Calculated properties

crystal  space group  system  method  remark  result  experimental value
Ni-Pd compound Ni3Pd  #59  nonmagnetic calculation  r²SCAN  doubtful: it includes the strain energy of another functional's geometry  relative energy E_rel (FM-initialized state taken as zero) 142.5 meV per Ni atom  -
Sn5Ge3O8  Cm  at 0.5 GPa  rev-vdW-DF2  -  cell volume per atom 17 Å³ per atom  -
K4BePAs  R3m  +1.12% shear strain between [1-100] and [0001]  GLLB-SC  -  electron effective mass 0.36 m_0  -
spinel ZnIn2O4  Fd-3m  -  HSE06@PBE  -  theoretical VBM–CBM gap 2.9 eV  -
ruthenium cobalt nickel silicide RuCoNiSi6  #156  biaxially strained by +1% in the (0001) plane  GGA-PBEsol  -  strain along the (0001) plane normal -0.706 %  -
barium bismuth oxide Ba2Bi2O5  #14  biaxially strained by +2.4% in the (001) plane  BLYP  -  theoretical VBM–CBM gap 1.9 eV  -
CdO  P42/mnm  -  optB88-vdW  -  shear modulus (VRH average) 9.87 GPa; E_VRH 28.49 GPa; E − E_ZB 21.57 meV/atom; VRH Poisson's ratio 0.443  -
Ag-Cu-Sn compound Ag2CuSn  #31  P = 20 GPa  PW91  -  electronic DOS in a window of about ±0.2 eV centered on the Fermi energy 0.220 states/eV per atom  -
Pb2SrTeO6  #225  -  LDA  doubtful: it includes the strain energy of another functional's geometry  formation energy per atom -1.7 eV per atom  -
TiSSe  P3m1  -  PBE+D3(BJ)  -  cell volume per atom 19 Å³ per atom  -
Ga3AlO6  Cm  -  GGA-PBE  -  harmonic mean of the directional hole effective masses 3.236 m_0  -
Co2SiO4  Fd-3m  +0.8% biaxial strain in the (110) plane  GGA-PBEsol  -  cell volume per atom 9 Å³ per atom  unstrained Co2SiO4 (Pnma): volume = 10.56 Å³/atom (diffraction)
FeTe2 (iron ditelluride)  #194  -  SCAN  doubtful: it includes the strain energy of another functional's geometry  formation energy per atom 0.0 eV per atom  FeTe2 (Pnnm): formation enthalpy = -17.2 kcal/mol (298 K)
WHfGeSiO8  #2  -  PET-MAD-S 1.6 (machine-learned potential)  without LO-TO splitting  highest optical phonon frequency at Γ 850 cm⁻¹  -
trigonal Se  P3121  -  PET-MAD-S 1.6 (machine-learned potential)  -  bulk elastic modulus 8 GPa  bulk modulus = 9.1 GPa (hexagonal, 298 K)
CoNbSe4  P-6m2  -  SevenNet-0 (machine-learned potential)  doubtful: it includes the strain energy of another functional's geometry  formation energy per atom -0.5 eV per atom  -
Sn3Ge3N8  Pm  +0.75% biaxial strain in the (001) plane  GGA-PBEsol  -  d_max from Sn to its first coordination shell 2.077 Å; strain along the (001) plane normal -0.608 %  -
ZrGeO4 (zirconium orthogermanate)  #115  P = 6 GPa  rigid-ion Morse (force field)  -  cell volume per atom 10 Å³ per atom  ZrGeO4 (I41/a) at ambient pressure: volume = 10.41 Å³/atom (diffraction)
delafossite CuYO2  #166  -0.5% [0001] uniaxial strain  GGA-PBE  -  frequency of the lowest Γ-point optical mode (negative values denote imaginary frequencies) 120.7 cm⁻¹  -
alpha-PbO2-type stannic oxide  #60  biaxially strained by +1% in the (010) plane  PET-MAD-S 1.6 (machine-learned potential)  -  cell volume per atom 12 Å³ per atom  unstrained SnO2 (P42/mnm): volume = 11.92 Å³/atom (diffraction)
Ni-Cu-Al compound NiCuAl2  #160  -  EAM (force field)  doubtful: it relaxed to a cell whose proportions differ from the given one's by over 8%; without LO-TO splitting  highest optical phonon frequency at Γ 299 cm⁻¹  -
ScLaSi2O7  #5  biaxially strained by +1.6% in the (010) plane  PET-MAD-S 1.6+D3(BJ) (machine-learned potential)  -  cell volume per atom 13 Å³ per atom  -
Ba3Ca3AlBiO2  P-4m2  -  GGA-PBE  -  frequency of the lowest Γ-point optical mode (negative values denote imaginary frequencies) -109.6 cm⁻¹  -
CsLiSe2  P63/mmc  -  LDA  doubtful: it includes the strain energy of another functional's geometry  formation energy per atom -0.7 eV per atom  -